Calculated properties

According to r2SCAN+D3(BJ), Al<sub>4</sub>N<sub>3</sub>Sb (P3m1) (remark: doubtful: the cell may not be fully relaxed) has a volume of 20.5 Å^3/atom. At the MACE-MPA-0 (machine-learned potential) level, Si<sub>2</sub>CN<sub>4</sub> (Aea2) (+3.6% biaxial strain parallel to (001)) shows a volume of 14.3 Å^3/atom. At the PET-MAD-S 1.6 (machine-learned potential) level, NaInPCl (P2/m) (at a pressure of 3 GPa) shows a volume of 21.6 Å^3/atom. At the PET-OMAD-S (machine-learned potential) level, ordered Sc<sub>0.5</sub>In<sub>0.5</sub>N (C2/m) (-0.8% biaxial strain parallel to (001)) shows a volume of 11.8 Å^3/atom. At the PBE level, ScRuP (P-62m) shows a volume of 15.0 Å^3/atom. At the PW91 level, Nb<sub>3</sub>Ta<sub>3</sub>PtAl (R3) shows a volume of 17.5 Å^3/atom. According to MACE-MPA-0 (machine-learned potential), ordered Ta<sub>0.5</sub>Nb<sub>0.5</sub>C (Cm) has a volume of 11.7 Å^3/atom. According to GFN1-xTB (tight binding), B<sub>5</sub>NP<sub>4</sub> (Cm) (-3% [010] uniaxial strain) has a volume of 10.4 Å^3/atom. At the MACE-MPA-0 (machine-learned potential) level, ordered Hf<sub>0.25</sub>Ti<sub>0.75</sub>Si<sub>2</sub> (Imm2) shows a volume of 14.8 Å^3/atom. In experiments on AgBiSe2 (R-3m), the volume is 24.77 Å³/atom (diffraction). According to PBEsol, rhombohedral AgBiSe<sub>2</sub> (R-3m) has a volume of 23.8 Å^3/atom. At the PBE level, Mg<sub>6</sub>HgS<sub>7</sub> (R-3m) shows a volume of 18.4 Å^3/atom. As measured, MnNi3 (Pm-3m) has a volume of 11.60 Å³/atom (diffraction). At the LDA level, MnNi<sub>3</sub> (Pm-3m) shows a volume of 10.3 Å^3/atom. According to PBE, Ni<sub>4</sub>Hg<sub>3</sub>Sn<sub>3</sub> (P2/m) (-0.75% biaxial strain parallel to (001)) has a volume of 18.4 Å^3/atom. At the EAM (force field) level, PdAu4 (C2/m) (-3% biaxial strain in the (010) plane) shows a volume of 16.3 Å^3/atom. At the PBEsol+U level, SnSiO4 (F-43m) shows a volume of 22.4 Å^3/atom. At the PBEsol level, K2NiF4-type Sr<sub>2</sub>MoO<sub>4</sub> (+1.5% biaxial strain parallel to (001)) shows a volume of 14.1 Å^3/atom. According to PBE, Ag<sub>3</sub>Cd (Pnnm) (+0.5% biaxial strain parallel to (100)) has a volume of 18.9 Å^3/atom. At the PBEsol level, Li4HgGeO4 (C2/m) (under an applied pressure of 3 GPa) shows a volume of 10.3 Å^3/atom. According to PBE+D3(BJ), NbS<sub>2</sub> (P-3m1) (+1% biaxial strain parallel to (0001)) has a volume of 18.5 Å^3/atom. In experiments on KCl (Fm-3m), the volume is 31.08 Å³/atom (298 K, diffraction). At the PBE+D3 level, rock-salt KCl shows a volume of 32.5 Å^3/atom. At the r²SCAN level, ordered Zn<sub>1.5</sub>Mg<sub>1.5</sub>N<sub>2</sub> (P2/m) shows a volume of 12.0 Å^3/atom. At the PBE level, Sn<sub>3</sub>Si<sub>2</sub>GeO<sub>12</sub> (P2) (at a pressure of 2.5 GPa) shows a volume of 13.9 Å^3/atom. As measured, ZnS (F-43m) has a volume of 20.51 Å³/atom (diffraction). According to PBE, zinc-blende ZnS (F-43m) has a volume of 20.3 Å^3/atom. At the PBE level, BiSmCuO4 (I4mm) (+2.4% uniaxial deformation along [100]) shows a volume of 14.1 Å^3/atom.